Calculated properties

gallium titanium oxide GaTi₃O₆ [Pna2₁] | r2SCAN+U | theoretical direct band gap: 1.34 eV
SiS3 [P-1] | r2SCAN+rVV10 | theoretical direct band gap: 2.79 eV
ordered Cs₀.₅Li₀.₅Cl [P3₁21] | PBE0 | theoretical direct band gap: 7.23 eV | density: 2.70 g/cc | energy above the convex hull of competing phases: -3 meV/atom
cubic pyrochlore AgSbO₃ | r2SCANh | theoretical direct band gap: 1.93 eV | density: 6.84 g/cc | energy above the convex hull of competing phases: -63 meV/atom [observed: band gap 2.3 eV (powder, spectroscopic ellipsometry)]
SrGe₂VO₆ [C2/c] | HSEsol | theoretical direct band gap: 1.63 eV | density: 5.07 g/cc | energy above the convex hull of competing phases: 45 meV/atom
Li₂BaSiO₄ [P6₃cm] | HSE06 | theoretical direct band gap: 6.31 eV | density: 4.02 g/cc | energy above the convex hull of competing phases: -11 meV/atom
francium sodium bismuth bromide Fr₂NaBiBr₆ [Fm-3m] | HSEsol | theoretical direct band gap: 4.04 eV | density: 5.18 g/cc | energy above the convex hull of competing phases: 4 meV/atom
LaHfSbO₅ [P2₁/c] | r2SCAN+rVV10 | theoretical direct band gap: 3.04 eV
MgPdV2O6 [P1] | r2SCAN+U | theoretical direct band gap: 0.48 eV
cesium barium titanium selenide Cs₂BaTiSe₅ [P2₁2₁2₁] | HSE06 | theoretical direct band gap: 1.48 eV | theoretical band gap including spin-orbit coupling: 1.46 eV
cesium magnesium aluminum fluoride CsMgAlF₆ [Imma] | HSE06 | theoretical direct band gap: 9.50 eV
lithium gadolinium chloride LiGdCl₂ [P6₃/mmc] | HSE06 | theoretical direct band gap: 0.25 eV
calcium silicide Ca₂Si [Fm-3m] | HSE06 | theoretical direct band gap: 1.06 eV [observed: Ca2Si (Pnma): band gap 0.9 eV (298 K)]
aluminum ruthenium oxide Al₂RuO₅ [P-1] | r2SCAN | theoretical direct band gap: 0.06 eV
Rb2HgP [P63/mmc] | HSE06 | theoretical direct band gap: 1.82 eV | theoretical band gap including spin-orbit coupling: 1.63 eV
zirconium titanium vanadium oxide ZrTiVO₆ [Pmn2₁] | r2SCAN+U | theoretical direct band gap: 1.03 eV
calcium tantalum oxide Ca₂TaO₄ [Pnnm], NM calculation | r2SCAN | theoretical direct band gap: 1.14 eV
K2PtCl6-type Rb₂ZrI₆ | HSE06 | theoretical direct band gap: 2.54 eV | theoretical band gap including spin-orbit coupling: 2.33 eV
iron hafnium zirconium sulfide FeHfZrS₅ [P2₁/m] | r2SCAN+rVV10 | theoretical direct band gap: 0.34 eV
ClF3 [P21/c] | r2SCAN | theoretical direct band gap: 3.40 eV
CrGeO₃(OH) [Cc] | HSE06 | theoretical direct band gap: 4.36 eV | theoretical band gap including spin-orbit coupling: 4.06 eV
scandium rhodium oxide ScRh₃O₆ [P2₁/c] | r2SCAN | theoretical direct band gap: 0.96 eV
Ga2CrO5 [C2/c] | r2SCAN+U | theoretical direct band gap: 0.89 eV
BaSe [Cmcm] | HSE06 | theoretical direct band gap: 2.23 eV [observed: BaSe (NaCl type, Fm-3m): smallest direct gap 3.66 eV (single crystal, 2 K, direct gap at X point)]